| compound | symmetry | case | functional | remark | result | expt. |
|---|---|---|---|---|---|---|
| LaScNb2O8 | C2 | on the lattice of LaYNb2O8 | DFT (PBE) | - | calculated smallest direct gap 3.309 eV | - |
| molybdenum rhenium telluride (MoReTe₄) | #187 | at 3 GPa | r2SCAN+rVV10 | doubtful | magnetic moment 0.2 μB per atom | - |
| ferroelectric LiTaO₃ | #161 | uniaxially strained by -2% along [112̄0] | DFT (PBEsol) | doubtful | electron effective mass 0.85 electron masses | - |
| ordered Si₁.₅Ge₀.₅C | #8 | at 3 GPa | DFT (PBEsol) | - | volume 13 Å³ per atom | - |
| Ta-Nb-Ru compound TaNb₂Ru₉ | #65 | - | DFT (PBEsol) | - | formation energy -0.1 eV per atom | - |
| NiMn | Amm2 | - | DFT (PBE) | - | magnetic moment 0.0 μB per atom | - |
| HfSiC₂ | #186 | - | DFT (PBE) | - | density 7.169 g/cm³; mean distance to the nearest neighbour 1.981 Å; lattice constant a 3.317 Å; lattice constant c 11.21 Å; mean distance from the Hf site to its 4 nearest neighbours 2.143 Å | - |
| Ga2PSb | P-4m2 | +0.5% biaxial strain in the (001) plane | DFT (PBEsol) | - | volume 24 Å³ per atom | - |
| cubic SrSnO₃ | - | uniaxially strained by -2% along [111] | TPSS | - | hole mass (harmonic mean over directions) 0.987 m_e; energy relative to the unstrained cell 3.906 meV/atom; uniaxial stress, positive in tension -4.448 GPa | - |
| WSTe | #164 | P3̄m1 ordered phase, 15% dissimilar pairs | SevenNet-l3i5+D3(BJ) (machine-learned potential) | - | volume 20 Å³ per atom | - |
| B2 RuAl | Pm-3m | - | PET-OMat-S (machine-learned potential) | - | longitudinal speed of sound in a polycrystal 6.417 km/s; transverse speed of sound in a polycrystal 3.498 km/s; elastic Debye temperature 487.0 K | - |
| NbMoSe₃S | #156 | (0001) in-plane biaxial strain of +1.5% | r2SCAN+rVV10 | doubtful: it includes the strain energy of another functional's geometry | energy relative to the unstrained cell -4.370 meV/atom | - |
| Fe-Co-Ni compound Fe₃Co₂Ni | #65 | ε_biax = +3% in the (001) plane, all other strains zero | DFT (PBE) | doubtful | energy relative to the unstrained cell 21.05 meV/atom | - |
| palladium platinum cobalt oxide (Pd₂PtCo₃O₆) | #12 | at 2.5 GPa | DFT (PBE) | - | lattice constant a 11.99 Å; lattice constant b 2.844 Å; lattice constant c 8.858 Å; density 9.052 g/cm³; mean distance to the nearest neighbour 1.929 Å; shortest distance from Pt to its first shell of neighbours 1.997 Å | - |
| titanium aluminum oxide (TiAl₃O₆) | #146 | lattice fixed to that of YAl₃O₆ | DFT (LDA) | - | density of states within about 0.2 eV of the Fermi level 0.571 states/eV per atom; spin polarisation near the Fermi level 100 %; largest spin moment on one atom 1.011 μB | - |
| Pb3Ti2SnO9 | Cm | +0.75% biaxial strain in the (001) plane | DFT (PBE) | - | volume 15 Å³ per atom | - |
| Tl₃Br₂I | #187 | - | DFT (PBEsol) | without LO-TO splitting | highest zone-center phonon 109 cm⁻¹ | - |
| LaAlO3 | P3m1 | - | SCAN | doubtful: it includes the strain energy of another functional's geometry | formation energy -3.0 eV per atom | La2Al2O6 (R-3c): formation enthalpy -3588 kJ/mol (298 K) |
| zinc-blende BN | - | uniaxially strained by +1.5% along [111] | CHGNet 0.3.0 (machine-learned potential) | without LO-TO splitting | highest zone-center phonon 792 cm⁻¹ | unstrained BN (zinc blende, F-43m): highest zone-centre phonon 1055 cm⁻¹ (UV Raman) |
| scandium indium gallium nitride (ScInGa₂N₄) | #6 | uniaxially strained by +4.5% along [100] | DFT (PBE) | - | energy relative to the unstrained cell 15.10 meV/atom; uniaxial stress, positive in tension 8.218 GPa | - |
| zinc-blende Si₀.₅Ge₀.₅ | #216 | - | DFT (PBEsol) | - | shear modulus (Hill average) 56.32 GPa; Young's modulus (Hill average) 137.4 GPa; energy relative to the I-4m2 structure 9.70 meV/atom; Poisson's ratio (Hill average) 0.220; Vickers hardness (empirical estimate) 8.504 GPa | - |
| Mg-Ti-Hg compound MgTiHg₆ | #187 | - | DFT (PBE) | - | density of states within about 0.2 eV of the Fermi level 0.660 states/eV per atom | - |
| TiSiO₄ | #216 | - | MACE-MPA-0 (machine-learned potential) | - | shear modulus (Hill average) 26.73 GPa; Young's modulus (Hill average) 73.94 GPa; elastic constant C11 127.2 GPa; elastic constant C12 94.16 GPa; elastic constant C44 36.91 GPa; Poisson's ratio (Hill average) 0.383 | - |
| PdAuSn8 | C222 | +1.6% biaxial strain in the (010) plane, other dimensions held | rSCAN | doubtful | energy relative to the unstrained cell 5.169 meV/atom | - |
| yttrium tantalum oxide (YTaO₄) | #12 | -3% strain along the [100] axis, no transverse cell relaxation | DFT (PBE) | - | energy relative to the unstrained cell 10.80 meV/atom; uniaxial stress, positive in tension -7.239 GPa | - |
| ordered Hg₀.₅Zn₀.₅S | #156 | - | PET-OMat-S+D3(BJ) (machine-learned potential) | - | shear modulus (Hill average) 21.10 GPa; Young's modulus (Hill average) 56.92 GPa; elastic constant C11 84.22 GPa; elastic constant C12 46.95 GPa; elastic constant C13 46.83 GPa; elastic constant C33 124.3 GPa | - |
| C40 CrSi₂ | #180 | - | DFT (PBE) | - | volume 12 Å³ per atom | volume 12.02 Å³/atom (diffraction) |
| Li₆PBi | #187 | (0001) in-plane biaxial strain of +1.5% | PBE+D3(BJ) | without LO-TO splitting | highest zone-center phonon 507 cm⁻¹ | - |
| Cu-Au-Ag compound Cu₂AuAg | #25 | (001) in-plane biaxial strain of -0.5% | DFT (PBEsol) | - | density of states within about 0.2 eV of the Fermi level 0.279 states/eV per atom; energy relative to the unstrained cell 0.543 meV/atom; mean in-plane stress, positive in tension -1.079 GPa | - |
| platinum silicide (Pt₂Si) | #58 | - | DFT (PBEsol) | - | density 15.54 g/cm³; mean distance to the nearest neighbour 2.421 Å; lattice constant a 4.380 Å; lattice constant b 7.297 Å; lattice constant c 2.796 Å; mean distance from the Pt site to its 10 nearest neighbours 2.715 Å | Pt2Si (α, ZrH2 type, I4/mmm): density 15.196 g/cm³ (at 34 at.% Si, X-ray density) |
| zirconium platinum selenide (ZrPtSe₄) | #164 | ε_biax = +1.6% in the (0001) plane, all other strains zero | GFN1-xTB (tight binding) | doubtful: it relaxed to a cell whose proportions differ from the given one's by over 8% | density of states within about 0.2 eV of the Fermi level 0.380 states/eV per atom; energy relative to the unstrained cell 5.126 meV/atom; mean in-plane stress, positive in tension 2.329 GPa | - |
| B1 InN | - | - | DFT (LDA) | - | density of states within about 0.2 eV of the Fermi level 0.018 states/eV per atom; shear modulus (Hill average) 109.8 GPa; Young's modulus (Hill average) 276.0 GPa; Poisson's ratio (Hill average) 0.257; longitudinal speed of sound in a polycrystal 6.239 km/s; transverse speed of sound in a polycrystal 3.568 km/s | - |